Calculated properties

Sn(PO4)(OH) (P-1) by HSE06 → computed minimum vertical gap between the valence and conduction bands 5.28 eV, volumetric mass density 4.11 g/cm³, decomposition energy (negative if stable) 6 meV atom⁻¹
α-SnF2 (C2/c) by HSE06 → computed minimum vertical gap between the valence and conduction bands 3.87 eV, computed electronic band gap E$_g$ with SOC included 3.78 eV
ilmenite BiNaO$_3$ (R-3, No. 148) by HSE06 → computed minimum vertical gap between the valence and conduction bands 2.78 eV, computed electronic band gap E$_g$ with SOC included 2.71 eV [measured: band gap 2.53 eV]
loellingite FeAs$_2$ by HSE06 → computed minimum vertical gap between the valence and conduction bands 1.74 eV
Bi$_2$BaS$_4$ (P-6, No. 174) by HSE06 → computed minimum vertical gap between the valence and conduction bands 1.86 eV, computed electronic band gap E$_g$ with SOC included 1.29 eV
TiCu$_3$RbSe$_4$ (P-43m, No. 215) by HSE06 → computed minimum vertical gap between the valence and conduction bands 2.96 eV, computed electronic band gap E$_g$ with SOC included 2.37 eV
rhombohedral Al$_4$C$_3$ by r²SCAN → computed minimum vertical gap between the valence and conduction bands 2.41 eV
stannite GaZn$_2$CuS$_4$ by HSE06 → computed minimum vertical gap between the valence and conduction bands 2.63 eV, computed electronic band gap E$_g$ with SOC included 2.63 eV
Mg$_3$Co$_3$As$_4$O$_{16}$ (P-1, No. 2) by r2SCAN+U → computed minimum vertical gap between the valence and conduction bands 3.17 eV
Lu2Mo3O12 (C2/c) by HSE06 → computed minimum vertical gap between the valence and conduction bands 4.59 eV, computed electronic band gap E$_g$ with SOC included 4.54 eV
ilmenite AgSbO$_3$ by r²SCAN → computed minimum vertical gap between the valence and conduction bands 0.70 eV [measured: AgSbO3 (Fd-3m): band gap 2.3 eV (powder, spectroscopic ellipsometry)]
BaGe2O5 (Cmce) by HSE06 → computed minimum vertical gap between the valence and conduction bands 3.91 eV, computed electronic band gap E$_g$ with SOC included 3.91 eV
InAl3As4 (P-43m) by HSE06 → computed minimum vertical gap between the valence and conduction bands 2.18 eV, computed electronic band gap E$_g$ with SOC included 2.06 eV
2H-NbS$_2$ by HSE06 → computed minimum vertical gap between the valence and conduction bands 0.63 eV
Sr5Sb2O2 (Ima2) by HSE06 → computed minimum vertical gap between the valence and conduction bands 2.04 eV
GdLi$_3$I$_3$Br$_3$ (R3, No. 146) by HSE06 → computed minimum vertical gap between the valence and conduction bands 4.17 eV
Gd3InO6 (R-3) by HSE06 → computed minimum vertical gap between the valence and conduction bands 5.25 eV
Al$_2$InN$_3$ (Cmc2$_1$, No. 36) by HSE06 → computed minimum vertical gap between the valence and conduction bands 3.51 eV
Cd$_3$Hg$_2$SeS$_4$ (I-4m2, No. 119) by HSEsol → computed minimum vertical gap between the valence and conduction bands 0.95 eV, volumetric mass density 6.18 g/cm³, decomposition energy (negative if stable) 6 meV atom⁻¹
Al$_4$MnHgSe$_8$ (P-4, No. 81) by HSE06 → computed minimum vertical gap between the valence and conduction bands 2.68 eV
Mn$_2$SrP$_2$ (I4/mmm, No. 139) by HSE06 → computed minimum vertical gap between the valence and conduction bands 1.31 eV
CdZn3Se4 (P-43m) by r2SCAN+rVV10 → computed minimum vertical gap between the valence and conduction bands 1.58 eV [measured: CdZn3Se4 (alloy, F-43m): band gap 2.46 eV (film, 15 K, photoluminescence)]
Cd$_5$TeS$_4$ (I-4m2, No. 119) by HSE06 → computed minimum vertical gap between the valence and conduction bands 1.38 eV, volumetric mass density 4.98 g/cm³, decomposition energy (negative if stable) 25 meV atom⁻¹ [measured: CdS0.8Te0.2 (alloy, wurtzite, P63mc): optical gap 2.0 eV (film, direct allowed transition, optical transmission)]
SnCr$_2$TeO$_8$ (Cmmm, No. 65) by HSE06 → computed minimum vertical gap between the valence and conduction bands 3.19 eV, volumetric mass density 6.15 g/cm³, decomposition energy (negative if stable) 45 meV atom⁻¹
HgTl$_2$SiSe$_4$ (I-42m, No. 121) by HSE06 → computed minimum vertical gap between the valence and conduction bands 1.32 eV, computed electronic band gap E$_g$ with SOC included 1.10 eV
Y4Ti3O12 (R-3) by HSE06 → computed minimum vertical gap between the valence and conduction bands 4.42 eV
Cu$_3$PSe$_2$S$_2$ (Pmn2$_1$, No. 31) by r²SCAN → computed minimum vertical gap between the valence and conduction bands 0.81 eV
SnRhCuS$_4$ (Imma, No. 74) by HSE06 → computed minimum vertical gap between the valence and conduction bands 1.61 eV, computed electronic band gap E$_g$ with SOC included 1.56 eV
SrThN2 (R-3m) by HSE06 → computed minimum vertical gap between the valence and conduction bands 1.90 eV
SrBi2O4 (C2/m) by HSE06 → computed minimum vertical gap between the valence and conduction bands 3.82 eV
MgAlSiN3 (P21) by HSE06+D3 → computed minimum vertical gap between the valence and conduction bands 6.04 eV, volumetric mass density 3.28 g/cm³, decomposition energy (negative if stable) 1 meV atom⁻¹
Al$_3$LuC$_3$ (P6$_3$/mmc, No. 194) by r2SCANh → computed minimum vertical gap between the valence and conduction bands 2.03 eV, computed electronic band gap E$_g$ with SOC included 0.76 eV, volumetric mass density 5.74 g/cm³, decomposition energy (negative if stable) -87 meV atom⁻¹